Calculated properties

Q: What does hybrid DFT (HSE06) give for TiPd3Zn2 [P4/mmm]?
A: The magnetic moment is 0.14 μB per atom.

Task: estimate the PBEsol0 result for LiFeF6 [R-3] (+5.4% shear strain between [0001] and [11-20]).
Answer: magnetic moment 0.38 μB per atom

Task: estimate the DFT (LDA) result for Ba2O6RuZn [#225] (ε_[111] = -1%, uniaxial) (remark: not the ground state).
Answer: magnetic moment 0.18 μB per atom

Q: What does DFT (r2SCAN) give for GdHO [#129]?
A: The magnetic moment is 2.33 μB per atom.

Task: estimate the hybrid DFT (HSE06) result for Rh2FeAl [P4/mmm].
Answer: magnetic moment 1.13 μB per atom

Task: estimate the hybrid DFT (HSE06) result for CGd2N2O2 [#164].
Answer: magnetic moment 2.00 μB per atom

Q: What does AM05 give for CoFePt2 [#123]?
A: The magnetic moment is 1.37 μB per atom.

Q: What does DFT (r2SCAN) give for Cl6CsMoNa [#149]?
A: The magnetic moment is 0.22 μB per atom.

Q: What does hybrid DFT (HSE06) give for Fe3Rh2 [#139]?
A: The magnetic moment is 2.43 μB per atom.
When Fe0.6Rh0.4 (alloy) is measured, the saturation moment per atom is 2.26 μB (0 K).

Task: estimate the DFT (r2SCAN) result for AuNi2Pt3 [#123] (at 7.5 gigapascals).
Answer: magnetic moment 0.47 μB per atom

Task: estimate the DFT (LDA) result for Co3NiRh2 [#12] (ε_[001] = +2%, uniaxial).
Answer: magnetic moment 1.00 μB per atom

Task: estimate the r2SCAN+rVV10 result for 1T-MnSe2 (biaxial ε∥ = +0.75%, (0001) plane).
Answer: magnetic moment 1.01 μB per atom
In experiments on MnSe2 (P-3m1), the saturation moment per atom is 1.3 μB (monolayer, film, approximate, MBE-grown on GaSe-seeded GaAs).

Q: What does r2SCAN+rVV10 give for Mo3SSe3Te2 [#156] (in the Zr3SSe3Te2 lattice)?
A: The magnetic moment is 0.68 μB per atom.

Task: estimate the r2SCAN+SOC result for NiS2 [#205] (in the AgS2 lattice).
Answer: magnetic moment 0.66 μB per atom

Task: estimate the rSCAN result for L10 NiPt [#123].
Answer: magnetic moment 0.64 μB per atom
As measured, Ni0.5Pt0.5 (alloy, Fm-3m) has a saturation moment per atom of 0.22 μB (average moment per atom).

Q: What does DFT (LDA) give for Ni2RhTi [#139] (at 4.5 gigapascals)?
A: The magnetic moment is 0.07 μB per atom.

Q: What does MGGAC give for Hf2Se4Te2V [#156]?
A: The magnetic moment is 0.14 μB per atom.

Q: What does DFT (LDA) give for AsMnSe4 [#2]?
A: The magnetic moment is 0.39 μB per atom.

Q: What does DFT (r2SCAN) give for MnW3 [#65]?
A: The magnetic moment is 0.57 μB per atom.

Task: estimate the DFT-PBEsol result for InOSc2Ti [#123].
Answer: magnetic moment 0.05 μB per atom

Task: estimate the rev-vdW-DF2+SOC result for Ba2O6RuSc [#166] (in the Ba2LaRuO6 lattice).
Answer: magnetic moment 0.29 μB per atom

Task: estimate the DFT-PBEsol result for γ′-Co3Ti (biaxial ε∥ = +2.4%, (110) plane).
Answer: magnetic moment 0.67 μB per atom

Q: What does PBEsol+U give for TbSH [P4/nmm]?
A: The magnetic moment is 1.97 μB per atom.

Task: estimate the TPSS result for L10 FeNi (+2.4% [001]/[100] shear strain).
Answer: magnetic moment 1.63 μB per atom
In the lab, unstrained FeNi (alloy, Fm-3m) shows a saturation moment per atom of 1.64 μB (magnetic induction).

Task: estimate the vdW-DF2 result for MnCoNi4 [Pmm2] (at 10 GPa).
Answer: magnetic moment 1.04 μB per atom

Task: estimate the DFT-PBEsol result for GdOF [R-3m].
Answer: magnetic moment 2.33 μB per atom

Q: What does hybrid DFT (HSE06) give for CrNi4Pd [#216] (remark: not the ground state)?
A: The magnetic moment is 1.21 μB per atom.

Q: What does LDA (VWN) give for AlPd2V [#225] (in the VNi2Al lattice)?
A: The magnetic moment is 0.00 μB per atom.

Task: estimate the hybrid DFT (HSE06) result for Al6FeGa2 [#189].
Answer: magnetic moment 0.05 μB per atom

Task: estimate the B3PW91 result for H6MnNa3 [#148].
Answer: magnetic moment 0.20 μB per atom

Task: estimate the r2SCAN+SOC result for Ga2MnRu3 [#164] (in the MnNi3Ga2 lattice).
Answer: magnetic moment 0.40 μB per atom

Q: What does DFT (r2SCAN) give for AlNiP [#187] (in the MgNiP lattice)?
A: The magnetic moment is 0.00 μB per atom.